DFT results

Compound	Symmetry	Case	Method	Remark	Result	experiment
Zn2Al3	C2/m	+1% biaxial strain in the (100) plane	PBEsol	-	electronic density of states near the Fermi level (within about 0.2 eV) 0.351 states/eV per atom; E_strain 0.595 meV per atom; mean in-plane normal stress in the tension-positive convention 0.989 GPa	-
Nb2AsP	Imm2	+2% uniaxial strain along [001]	SevenNet-0 (machine-learned potential)	-	atomic volume 17.3 Å3/atom	-
Ag1 Cl5 Cu4	No. 71	-	PET-OMat-S (machine-learned potential)	-	E_f -0.39 eV/atom	-
Mo1 Te4 W1	No. 164	under biaxial strain of -1.5% in the (0001) plane	rev-vdW-DF2	-	m_e* 0.46 m₀	-
Br4 Nb1	No. 12	under biaxial strain of +1.5% in the (100) plane	r²SCAN+D3(BJ)	-	lattice parameter a 12.39 Å; cell length b 7.270 Å; length of lattice vector c 8.800 Å; volumetric mass density 4.683 g/cc; mean NN distance 2.536 Å; smallest first-neighbour distance of bromine 2.466 Å	Br4 Nb1 (C2/m): b = 7.182 Å (298 K, powder X-ray diffraction, on the paper's own axes); unstrained Br4 Nb1 (phase not stated): density = 4.72 g/cm³
S1 Se3 Zr2	No. 156	fixed Mo₂SSe₃ cell	vdW-DF-cx	-	electronic density of states near the Fermi level (within about 0.2 eV) 0.626 states/eV per atom	-
Mn2Sb2O5	P-3m1	-	SCAN	-	largest on-site spin moment 4.513 Bohr magnetons	-
L10 PtPd	P4/mmm	-0.5% biaxial strain in the (001) plane	MACE-MPA-0 (machine-learned potential)	-	lowest zone-centre optic mode frequency (negative when imaginary) 125.6 cm^-1	-
C6 Mo1 Nb1 W4	No. 187	under biaxial strain of -3% in the (0001) plane	PET-MAD-S 1.6 (machine-learned potential)	-	atomic volume 10.2 Å3/atom	-
Ba1 O2 Pb1	No. 123	-	GW (G0W0@LDA)	-	calculated E_g (direct) 1.336 eV	-
perovskite KZnF₃	-	-	r²SCAN	-	calculated electronic band gap 4.64 eV	-
α-quartz GeO₂	No. 154	-	PBE	-	volumetric mass density 4.023 g/cc; mean NN distance 1.767 Å; lattice parameter a 5.093 Å; length of lattice vector c 5.768 Å; Ge-site bond length averaged over the 4 nearest neighbours 1.770 Å	density = 4.25 g/cm³ (hexagonal, 298 K), a = 4.987, c = 5.652 Å (alpha-quartz type, 300 K, diffraction)
Cd4 Se1 Te3	No. 156	under biaxial strain of -1% in the (0001) plane	r²SCAN	-	m_e* 0.10 m₀	-
rock-salt ScN	Fm-3m	+2% uniaxial strain along [001]	r²SCAN	-	calculated electronic band gap 0.31 eV	unstrained ScN (Fm-3m): band gap = 0.9 eV
C1 Ge3 Pb2 Si2	No. 38	-	PET-OMat-S (machine-learned potential)	-	E_f 0.33 eV/atom	-
Pb1 S1 Se1 Sn1	No. 160	-	GW (G0W0@PBEsol)	doubtful: the step to a band edge, which was taken from another method's bands, may not hold here	calculated electronic band gap 0.00 eV	-
Nb2 Pd3 Se8	No. 55	-	r²SCAN	doubtful	m_h* (harmonic average over directions) 0.739 m₀	-
Au1 Bi1 Sr1	No. 194	-	PBEsol	-	atomic volume 29.2 Å3/atom	volume = 28.80 Å³/atom (diffraction)
Fe3NiO4	Pmmm	-2% biaxial strain in the (001) plane	PBEsol	-	largest on-site spin moment 3.654 Bohr magnetons; mean in-plane normal stress in the tension-positive convention -2.939 GPa	-
TaMoP2Cl2	P-6m2	at 2 GPa	PBE+D3(BJ)	-	electronic density of states near the Fermi level (within about 0.2 eV) 0.646 states/eV per atom	-
Cd1 Te2 Zn1	No. 156	-1.5% [11-20] uniaxial strain	bond-order (force field)	-	atomic volume 30.5 Å3/atom	-
Cd2 F8 K1 Sc1	No. 8	+0.75% [010] uniaxial strain	PBE	-	calculated electronic band gap 3.62 eV	-
2H-MoTe₂	No. 194	-	LDA	-	atomic volume 24.4 Å3/atom	volume = 24.96 Å³/atom (diffraction)
CaCu5-type SrCu₅	-	under biaxial strain of -1% in the (0001) plane	LDA	-	atomic volume 14.6 Å3/atom	unstrained SrCu5 (P6/mmm): volume = 16.21 Å³/atom (diffraction)
AgCo2Al6	P4/mmm	at 4 GPa	PBE	-	lattice parameter a 4.124 Å; length of lattice vector c 8.351 Å; volumetric mass density 4.532 g/cc; mean NN distance 2.444 Å; Ag-site bond length averaged over the 10 nearest neighbours 2.646 Å	-
C5 Si4 Ta1	No. 156	-	PET-MAD-S 1.6 (machine-learned potential)	-	bulk modulus B_0 207 GPa	-
As1 I4 Tl1	No. 65	-	revPBE+D3(BJ)	-	atomic volume 41.4 Å3/atom	-
trirutile ZnTa₂O₆	-	-1.6% [110] uniaxial strain	PBE	-	E_strain 3.102 meV per atom; uniaxial tensile stress (negative in compression) -4.993 GPa	-
Mg7SeSTe5	Cm	-	SCAN	doubtful: it includes the strain energy of another functional's geometry	E_f -1.13 eV/atom	-
Bi1 Ca3 Cl3	No. 221	-	PBEsol	-	m_h* (harmonic average over directions) 0.313 m₀	-
Ba1 Ca1 O6 Ti2	No. 225	under biaxial strain of +2.4% in the (001) plane	PET-OMat-S+D3(BJ) (machine-learned potential)	-	atomic volume 12.6 Å3/atom	-
Cu3 Ni1	No. 139	+2% [100] uniaxial strain	LDA	doubtful: the average over energy may be far from the value at the Fermi level itself, and can even change the other way	electronic density of states near the Fermi level (within about 0.2 eV) 0.446 states/eV per atom	-